First-principles data

PBE+D3(BJ) run on sphalerite (zinc sulfide) finished: average volume per atom = 19 Å³/atom [measured: volume 19.09 Å³/atom (diffraction)]
PET-MAD-S 1.6 (machine-learned potential) run on C₇Nb₆Ta [P6̄m2] finished: c44 = 17.37 GPa